First-principles data

- Tm [P6₃/mmc, hexagonal]: r2SCAN wavenumber of the lowest-lying optical phonon at the Brillouin zone centre (negative if imaginary) 62.73 cm^-1
- rock-salt HfN: PET-MAD-S 1.6 (machine-learned potential) E_f -1.91 eV atom⁻¹ [experiment: formation enthalpy -373.6 kJ/mol (298 K, Kubaschewski thermochemical tables)]
- PbO, nanosheet, +2% biaxial strain in its plane: PBE ionization energy 4.42 eV
- Ag₂PbO₂ [C2/c, monoclinic], -4.5% biaxial strain in the (001) plane: r2SCAN conduction-band effective mass 0.47 m0
- Ga2SbAs [P3m1], P3m1 order with 12% unlike pairs: r2SCAN (remark: doubtful: it includes the strain energy of another functional's geometry) relative energy taking the P3m1 atomic ordering with 25% unlike-species pairs as zero -1.950 meV atom⁻¹
- NaAgCl₂ [P-3m1, trigonal]: HSE06@PBE theoretical band gap Eg 3.08 eV
- zinc-blende CdTe [F-43m, cubic], +2.4% biaxial strain in the (001) plane: WC average volume per atom 34.4 Å3/atom [experiment: unstrained CdTe (F-43m): volume 34.01 Å³/atom (diffraction)]
- NaCuO [I4/mmm, tetragonal], -1% biaxial strain in the (001) plane: LDA conduction-band effective mass 0.61 m0
- TaWMo2S8 [Pmm2], -0.8% uniaxial strain along [001]: PBE+D3(BJ) a-axis lattice constant 3.198 angstrom, lattice parameter b 11.97 angstrom, lattice constant c 5.488 angstrom, volumetric mass density 6.425 g/cm^3, average nearest-neighbor distance 2.408 angstrom, minimum distance from S to its nearest neighbors 2.400 angstrom
- Si, sheet: PBE average nearest-neighbor distance 2.252 angstrom, z_max − z_min of the atomic positions 0.000 angstrom, a-axis lattice constant 3.901 angstrom, ⟨d⟩ from the Si site to its 3 NNs 2.252 angstrom
- zinc-blende AlAs [F-43m, cubic], -1% biaxial strain in the (001) plane: LAK theoretical band gap Eg 2.11 eV [experiment: unstrained AlAs (F-43m): band gap 2.16 eV (298 K)]
- TiV₄Si₃ [I4/mcm, tetragonal], -2.4% biaxial strain in the (001) plane: PBE (remark: doubtful: the average over energy may be far from the value at the Fermi level itself, and can even change the other way) DOS within ~0.4 eV of EF 0.870 states/eV per atom